Calculated properties

tetragonal ordered Hf0.25Zr0.5Ti0.25O2 in I-4 by GGA-PBE => hole mass (harmonic mean over directions) 1.671 m_e
orthorhombic Si3GeSn2 in Imm2 by GFN1-xTB (tight binding) => elastic Debye temperature 272.2 K
orthorhombic HfNb2CN2 in Imm2, -1.2% strain applied along the [010] axis by GGA-PBEsol => volume 10.9 Å³/atom
MgCuAl4O8 in F-43m by SevenNet-0 (machine-learned potential) => formation energy -2.67 eV/atom
BaCaCr2O6 in P4/mmm, -2% biaxial strain in the (001) plane by GGA-PBEsol (remark: not the ground state) => volume 10.9 Å³/atom
tetragonal BaPbNb2O6 in P4/mmm by MACE-MPA-0 (machine-learned potential) (remark: without LO-TO splitting) => highest zone-center phonon frequency 441 cm-1
HfPtS2Se2, sheet, both in-plane lattice constants changed by +1.6% by r²SCAN => energy relative to the unstrained cell 4.708 meV/atom, mean in-plane stress, positive in tension 1.293 N/m
Ga4TeSe2S in P3m1, P3m1 order with 12% unlike pairs by MACE-MPA-0+D3(BJ) (machine-learned potential) => volume 25.1 Å³/atom
hexagonal ordered W0.5Mo0.5S2 in P-6m2, under 6 GPa by PBE+D3(BJ) => static dielectric constant 13.6
rhombohedral ReIrCu2P6 in R-3, under 4 GPa by revPBE => density of states within about 0.2 eV of the Fermi level 0.555 states/eV per atom
monoclinic ordered VTa0.5Nb0.5O4 in C2/m, ε_biax = +1.5% in the (100) plane by DFT-LDA => volume 10.7 Å³/atom
monoclinic In6Se7 in P21/m by PET-MAD-S 1.6 (machine-learned potential) => volume 26.3 Å³/atom; vs experiment: In6Se7 (P21): volume 25.55 Å³/atom (diffraction)
orthorhombic InAl2As3 in C222, -1.6% strain applied along the [010] axis by MACE-MPA-0+D3(BJ) (machine-learned potential) => volume 24.4 Å³/atom
w-BN by GGA-PBE => elastic constant C33 1014 GPa, elastic constant C44 330.5 GPa, Poisson's ratio (Hill average) 0.118, Vickers hardness (empirical estimate) 57.86 GPa, longitudinal speed of sound in a polycrystal 16.01 km/s, transverse speed of sound in a polycrystal 10.54 km/s; vs experiment: Knoop hardness 3400 kgf/mm² (wurtzite), longitudinal speed of sound 16000 m/s (wurtzite, orientational average, inelastic X-ray scattering), transverse speed of sound 11450 m/s, or 11.45 km/s (wurtzite, orientational average, inelastic X-ray scattering); BN (F-43m): Poisson's ratio 0.12 (single crystal, dense-aggregate value from single-crystal elastic constants)
orthorhombic InSn5 in F222, ε_biax = +2% in the (001) plane by GGA-PBE => lattice constant a 3.292 Å, lattice constant b 8.524 Å, lattice constant c 24.80 Å, density 6.761 g/cm³, mean distance to the nearest neighbour 3.072 Å, shortest distance from In to its first shell of neighbours 3.083 Å
tetragonal LuYN2 in P4/mmm by MACE-MPA-0 (machine-learned potential) => volume 14.1 Å³/atom
2H-SiC, ε_biax = -0.75% in the (0001) plane by rSCAN => energy relative to the unstrained cell 2.382 meV/atom, mean in-plane stress, positive in tension -4.910 GPa
rhombohedral InGaS3 in R32, +1.6% (0001) biaxial strain, out-of-plane dimension fixed by GGA-PBEsol => mean distance to the nearest neighbour 2.505 Å, shortest distance from Ga to its first shell of neighbours 2.454 Å, longest distance from Ga to its first shell of neighbours 2.551 Å
trigonal YScInN3 in P3m1, ε_biax = +1.6% in the (10-10) plane by GGA-PBEsol => energy relative to the unstrained cell 6.960 meV/atom, mean in-plane stress, positive in tension 5.538 GPa
rock-salt AlP in Fm-3m by r²SCAN => longitudinal speed of sound in a polycrystal 7.825 km/s, transverse speed of sound in a polycrystal 4.276 km/s, elastic Debye temperature 562.6 K; vs experiment: AlP (F-43m): Debye temperature 687 K (300 K)
orthorhombic Ti3NbIrCu5 in Amm2, under 8 GPa by r²SCAN => volume 13.4 Å³/atom
rhombohedral MnSe in R-3m, under 6 GPa by PET-OMat-S (machine-learned potential) => volume 17.7 Å³/atom; vs experiment: MnSe (P63mc) at ambient pressure: volume 24.70 Å³/atom (diffraction)
tetragonal ordered CdSe0.5Te0.5 in P-4m2 by r²SCAN => volume 32.0 Å³/atom
trigonal In3AlGa2P6 in P31m, ε_biax = +1% in the (0001) plane by GGA-PBEsol => lattice constant a 6.982 Å, lattice constant c 6.559 Å, density 4.178 g/cm³, mean distance to the nearest neighbour 2.416 Å, shortest distance from Ga to its first shell of neighbours 2.362 Å, longest distance from Ga to its first shell of neighbours 2.433 Å
rhombohedral YSc3Ga3N7 in R3m by GGA-PBEsol => volume 10.9 Å³/atom
GeSb2Te4, sheet by GGA-PBE => calculated band gap 0.32 eV
monoclinic Co2SO5 in C2 by PBE+U => net magnetic moment 0.00 μB/atom
tetragonal CsO2 in I4/mmm, at 1.5 GPa by GGA-PBE => lattice constant a 4.352 Å, lattice constant c 7.206 Å, density 4.013 g/cm³, mean distance to the nearest neighbour 1.876 Å, shortest distance from Cs to its first shell of neighbours 2.929 Å, longest distance from Cs to its first shell of neighbours 3.150 Å; vs experiment: CsO2 (C11, I4/mmm) at ambient pressure: a = 6.28 Å (face-centred tetragonal cell); CsO2 (tetragonal, I4/mmm) at ambient pressure: density 3.77 g/cm³ (298 K)
SiGe in P3m1, -2% uniaxial strain along [0001] by PET-OMAD-S (machine-learned potential) => lowest optical phonon at the zone centre (negative if imaginary) 58.08 cm⁻¹
monoclinic ordered ZnS0.25Se0.75 in Cm by GGA-PBEsol => density 5.107 g/cm³, mean distance to the nearest neighbour 2.382 Å, lattice constant a 14.59 Å, lattice constant b 3.930 Å, lattice constant c 6.801 Å, β of the conventional cell 117.8 °
rhombohedral CrNbCSi in R3m, ε_biax = -0.8% in the (0001) plane by GGA-PBEsol => density of states within about 0.2 eV of the Fermi level 0.930 states/eV per atom, mean Fermi velocity 2.647 10⁵ m/s, spin polarisation near the Fermi level -9.02 %, largest spin moment on one atom 0.227 μB, energy relative to the unstrained cell 1.530 meV/atom, mean in-plane stress, positive in tension -2.344 GPa
rhombohedral NaInO2 in R-3m by GGA-PBEsol => formation energy -1.47 eV/atom